First-principles data

| compound | symmetry | case | functional | result | lab value |
|---|---|---|---|---|---|
| NaC12 | P6/mmm | - | DFT-LDA | mean atomic volume 9 Å3/atom | - |
| MgSnN2 | I-42d | - | DFT (PBE) | softest optical mode frequency at q = 0 (negative if unstable) 160.5 cm^-1 | - |
| zinc-blende aluminum monophosphide | - | ε = +3% along [001], all other strain components zero | MACE-MPA-0+D3(BJ) (machine-learned potential) | E(ε) − E(0) 7.564 meV/atom; axial stress under uniaxial loading (tensile positive) 4.009 GPa | - |
| SnBi₂Se₂S | Imm2 | ε_[010] = +1%, uniaxial | PET-OMat-S (machine-learned potential) | E(ε) − E(0) 1.035 meV/atom; axial stress under uniaxial loading (tensile positive) 1.186 GPa | - |
| Pb₆SiC₅ | Cm | - | DFT (r2SCAN) | mean atomic volume 22 Å3/atom | - |
| vanadium(III) nitride | P6₃/mmc | - | PET-OMat-S (machine-learned potential) | mean atomic volume 9 Å3/atom | VN (Fm-3m): volume = 8.82 Å³/atom (293 K, diffraction) |
| FeCoPd | P3m1 | - | DFT (PBE) | mean atomic volume 13 Å3/atom | - |
| TiSnS4 | P3m1 | +1% biaxial strain in the (0001) plane | GW (G0W0 from PBE) | calculated lowest direct band-gap energy E_dir 1.578 eV | - |